Simulation summary

compound, symmetry, system, theory, remark, result, expt.
ilmenite NaSbO3, R-3, "(11-20) surface, 8.0 Å film", HSE06, -, calculated smallest valence-to-conduction band gap at the same k-point 3.633 eV, "bulk NaSbO3 (ilmenite, R-3): band gap 3.6 eV"
SrNi2As2 (strontium nickel arsenide), #139, "(101) facet, 11.6 Å film", SevenNet-0 (machine-learned potential), -, specific surface energy 0.57 J m⁻², -
MoSTe, -, "S-site Se in a sheet, 1 in 12", PBE, doubtful, energy of substitution 0.17 eV, -
intermetallic TiMoCo, #46, "Co-site Ni, 1 in 8", PBEsol, -, energy of substitution -0.01 eV, -
CdI2-type VTe2, -, "sheet, 2 layers", optB86b-vdW, -, E_vac − E_F 4.79 eV, "VTe2 (P-3m1): work function 4.7 eV (film, 1 layer, (001) face, 300 K, synchrotron photoemission)"
intermetallic Ba2Sn, #62, "(010) facet, 8.5 Å film", PBE, -, average nearest-neighbour interatomic distance 3.421 angstrom; film thickness measured between the outermost atomic centers 6.881 angstrom; shortest nearest-neighbor distance 3.361 angstrom, -
intermetallic CuAl6, #12, -, EAM (force field), -, mean atomic volume 14.7 Å³/atom, -
Tl3ClBr2, #187, "Br-site S, 1 in 8", RPBE, "doubtful: the moment doesn't fit the electron count, so bands are partly filled on this k-mesh", total magnetic moment per cell 0.662 μ_B; highest spin magnetic moment among all atomic sites 0.253 μ_B, -
Ca4SnPbO8 (calcium tin lead oxide), #10, -, r2SCAN+rVV10, doubtful, direction-averaged hole mass m_h (harmonic mean) 2.014 m_e, -
hcp Tl, -, "(0001) facet, 8.3 Å film", r2SCAN, -, electronic DOS in a window of about ±0.2 eV centered on the Fermi energy 0.784 states/eV per atom, -
Cd3S2Se, #156, "(11-20) facet, 6.4 Å film", HSE06, -, E_vac − E_CBM 3.83 eV, -
CaAgP (calcium silver phosphide), #189, "(10-10) facet, 18.0 Å film", PET-MAD-S 1.6+D3(BJ) (machine-learned potential), -, specific surface energy 1.35 J m⁻², -